Computed values

According to r2SCAN+rVV10, NaZr3Te6 (P-3m1) has a ΔE_f of -1.1 eV per atom.
At the r2SCAN level, cubic samarium(III) oxide (Ia-3, No. 206) shows a K_0 of 141 GPa. In experiments on Sm2O3 (Ia-3), the bulk modulus is 116 GPa (powder, equation of state).